First-principles data

We ran DFT (PBEsol) on ZnBeS2 [No. 31] and found that its bulk modulus is 87 GPa.

We ran r2SCAN meta-GGA on magnesium monoxide [No. 225] (+1.6% axial strain in the [110] direction) and found that its density is 3.564 g/cm³, its mean distance to the nearest neighbour is 2.092 Å, its shortest distance from O to its first shell of neighbours is 2.092 Å, its longest distance from O to its first shell of neighbours is 2.118 Å and its mean transverse strain is -0.265 %. In the lab, unstrained MgO (magnesia, Fm-3m) shows a density of 3.58 g/cm³.

We ran r2SCAN meta-GGA on Ga3In2P3O3 [No. 25] and found that its hole mass (harmonic mean over directions) is 0.281 m_e.

We ran rMS-RPBEl on Pb2ZrS3Se3 [No. 156] (remark: doubtful: it includes the strain energy of another functional's geometry) and found that its formation energy is -0.41 eV/atom.

We ran r2SCAN meta-GGA on BaYLi2 [P4/mmm] and found that its density of states within about 0.4 eV of the Fermi level is 1.172 states/eV per atom and its highest zone-centre vibration of the computed cell is 287.6 cm⁻¹.

When AlCu2Pd [No. 123] is calculated with vdW-DF3-opt1, the volume is 12.8 Å³/atom.

We ran vdW-DF-C09 on beta-dimagnesium silicide (remark: without LO-TO splitting) and found that its highest zone-center phonon is 286 cm-1. In experiments on Mg2Si (Fm-3m), the highest zone-centre phonon is 266.9 cm⁻¹ (300 K, infrared-active TO mode).

When Ir5Re [No. 65] ((001) biaxial strain, ε_∥ = +3%, ε_⊥ = 0) is calculated with r2SCAN+SOC, the density of states within about 0.2 eV of the Fermi level is 0.812 states/eV per atom, the energy relative to the unstrained cell is 63.72 meV/atom and the mean in-plane stress, positive in tension is 21.92 GPa.